compound & symmetry & system & method & remark & result & experiment \\
\hline
As$_{2}$Fe$_{2}$O$_{7}$ & C2/m & - & DFT-LDA & - & net magnetic moment μ 0.7 μ_B/atom & - \\
LaOsSi$_{3}$ & I4mm & in the unit cell of LaFeSi$_{3}$ & r2SCAN meta-GGA & - & frequency of the lowest Γ-point optical mode (negative values denote imaginary frequencies) 133.0 1/cm & - \\
B2PAs & P-4m2 & -0.75% biaxial strain in the (100) plane & GFN1-xTB (tight binding) & - & strain-induced change in total energy 1.721 meV atom⁻¹; half-trace of the in-plane stress tensor (compression negative) -2.974 GPa & - \\
triclinic Mg$_{2}$O$_{7}$V$_{2}$ & - & (010) biaxial strain, ε$_{∥}$ = -3%, ε$_{⊥}$ = 0 & r2SCAN meta-GGA & - & strain-induced change in total energy 15.04 meV atom⁻¹; half-trace of the in-plane stress tensor (compression negative) -6.753 GPa & - \\
AgAuPt$_{8}$ & P2/m & - & r2SCAN meta-GGA & - & Pt-site bond length averaged over the 12 nearest neighbours 2.802 Å & - \\
Ga$_{3}$NP$_{2}$ & I$\bar{4}$m2 & - & CHGNet 0.3.0+D3(BJ) (machine-learned potential) & - & V/N 17 Å³/atom & - \\
Sr3CaSe8 & P2 & +0.8% uniaxial strain along [001] & DFT (PBEsol) & - & V/N 27 Å³/atom & - \\
GeSSeSr & P4/mmm & - & PET-OMat-S (machine-learned potential) & - & formation energy -1.0 eV/atom & - \\
TiP-type AsZr & - & shear strain of +3.6% between the [11$\bar{2}$0] and [0001] directions & r2SCAN meta-GGA & - & electron-phonon coupling constant λ 0.256; mean free path of electrons at 300 K 7.395 nm & - \\
Ga$_{2}$N$_{4}$ZnZr & I$\bar{4}$ & - & SevenNet-0+D3(BJ) (machine-learned potential) & - & Hill-averaged shear modulus G$_{H}$ 57.81 GPa; modulus of elasticity (Hill average) 154.7 GPa; elastic constant C$_{11}$ 210.2 GPa; elastic constant C$_{12}$ 138.8 GPa; elastic constant C$_{13}$ 136.4 GPa; elastic constant C$_{33}$ 190.0 GPa & - \\
Ge$_{2}$Ni$_{3}$PtSi$_{2}$ & Amm2 & - & BLYP & - & density of states within about 0.2 eV of the Fermi energy 0.298 states/eV per atom & - \\
AlS$_{4}$W & C2/m & - & PET-MAD-S 1.6 (machine-learned potential) & - & Hill-averaged shear modulus G$_{H}$ 43.64 GPa; modulus of elasticity (Hill average) 104.6 GPa; isotropic Poisson ratio (VRH) 0.198; polycrystalline P-wave velocity 4.826 km s⁻¹; transverse wave speed c$_{T}$ in a polycrystalline solid 2.962 km s⁻¹; Debye temperature (elastic) 365.6 K & - \\
Al$_{3}$Ba$_{2}$Cu$_{6}$Sr & C2/m & - & HSE06 hybrid DFT & - & bulk modulus B$_{0}$ 50 GPa & - \\
SiTe & Cmc2$_{1}$ & - & evGW@r²SCAN & - & calculated min. direct gap 1.323 eV & - \\
Ca2LaTaO6 & R-3 & - & MACE-MPA-0 (machine-learned potential) & - & Hill-averaged shear modulus G$_{H}$ 60.36 GPa; modulus of elasticity (Hill average) 155.7 GPa; elastic constant C$_{11}$ 230.1 GPa; elastic constant C$_{12}$ 101.9 GPa; elastic constant C$_{13}$ 69.29 GPa; elastic constant C$_{33}$ 185.3 GPa & - \\
BaO$_{4}$Pb$_{3}$ & I4mm & under uniaxial strain of +1.5% in the [100] direction, other dimensions fixed & DFT (PBEsol) & - & frequency of the lowest Γ-point optical mode (negative values denote imaginary frequencies) 56.58 1/cm; relative permittivity ε$_{r}$ (electronic contribution, averaged over directions) 6.152; static refractive index n(0) averaged over directions 2.480 & - \\
GaAlPSb & Pmc21 & - & TASK & - & orientationally averaged effective hole mass (harmonic average) 0.286 m₀ & - \\
Li$_{2}$O$_{3}$Pt & C2/m & at p = 15 GPa & r²SCAN+D3(BJ) & - & calculated min. direct gap 2.630 eV & Li2O3Pt (C2/m) at ambient pressure: band gap = 2.3 eV (UV-visible reflectance) \\
AgSbS & C2/m & at 3 GPa & AM05 & - & calculated VBM–CBM gap 0.0 eV & - \\
CuGa3As2Se2 & P-4m2 & - & PET-MAD-S 1.6 (machine-learned potential) & - & Hill-averaged shear modulus G$_{H}$ 34.02 GPa; modulus of elasticity (Hill average) 86.51 GPa; elastic constant C$_{11}$ 115.7 GPa; elastic constant C$_{12}$ 24.80 GPa; elastic constant C$_{13}$ 48.29 GPa; elastic constant C$_{33}$ 93.67 GPa & - \\
Cu$_{2}$Ga$_{2}$HfMg & P$\bar{3}$m1 & - & HSE06 hybrid DFT & doubtful: it includes the strain energy of another functional's geometry & formation energy -0.3 eV/atom & - \\
Al$_{3}$AsCd$_{3}$Sb$_{2}$Se$_{3}$ & Cm & - & AM05 & - & orientationally averaged effective hole mass (harmonic average) 0.185 m₀ & - \\
Al$_{5}$Co$_{4}$Nb & P4/mmm & - & DFT (PBEsol) & - & elastic constant C$_{33}$ 269.7 GPa; elastic constant C$_{44}$ 144.0 GPa; isotropic Poisson ratio (VRH) 0.247; polycrystalline P-wave velocity 7.255 km s⁻¹; transverse wave speed c$_{T}$ in a polycrystalline solid 4.204 km s⁻¹; Debye temperature (elastic) 602.6 K & - \\
GaNi$_{2}$Y$_{2}$ & Immm & -1.5% biaxial strain parallel to (001) & PET-OMat-S (machine-learned potential) & - & frequency of the lowest Γ-point optical mode (negative values denote imaginary frequencies) 120.5 1/cm & - \\